compound, space group, theory, plasma frequency [eV], rms Fermi velocity [×10⁵ m/s], resistivity times mean free path [×10⁻¹⁶ Ω m²], lowest plasma frequency [eV], highest plasma frequency [eV], resistivity times mean free path along best axis [×10⁻¹⁶ Ω m²], observed
tetragonal Pt₇ScGe₂, "I4/mmm, #139", r2SCAN, 3.98, 6.11, 20.9, 3.31, 4.28, 18.2, -
hexagonal Cu₅As, "P-62m, #189", r2SCAN, 6.09, 7.04, 10.0, 5.64, 6.89, 8.69, -
PtTe2, P-3m1, r²SCAN+rVV10, 4.08, 6.25, 20.1, 3.94, 4.14, 19.8, "plasma energy = 3.43 eV (in the basal plane, 10 K, Drude-Lorentz fit to infrared conductivity)"
tetragonal Sn₂CuTa, "P4/nmm, #129", r2SCAN, 1.75, 2.71, 51.3, 1.30, 1.94, 43.0, -
tetragonal SnMg₂LaGe, "I4mm, #107", r2SCAN, 4.48, 6.35, 16.4, 3.42, 6.06, 9.57, -
ZrCo6Al5, Cmmm, r2SCAN, 3.71, 5.08, 18.6, 2.18, 4.43, 13.0, -
tetragonal Ga₄Ni₅Mg, "P4/mmm, #123", r2SCAN, 6.26, 6.25, 8.16, 5.14, 6.74, 7.14, -
tetragonal Zr₈Hf, "I4/mmm, #139", r2SCAN, 5.50, 4.38, 7.60, 5.42, 5.65, 7.10, -
monoclinic RuMo₃V₆, "P2₁/m, #11", r2SCAN, 5.10, 4.72, 9.63, 4.83, 5.39, 8.75, -
tetragonal PtTiHf₂N, "P4/mmm, #123", r2SCAN, 3.18, 4.13, 24.0, 3.18, 3.19, 23.3, -
tetragonal AuIrMg₅, "P4/mmm, #123", r2SCAN, 5.73, 8.46, 13.5, 5.25, 5.96, 12.5, -
B19 WIr, Pmma, r2SCAN, 6.59, 6.46, 7.73, 6.26, 7.01, 6.78, -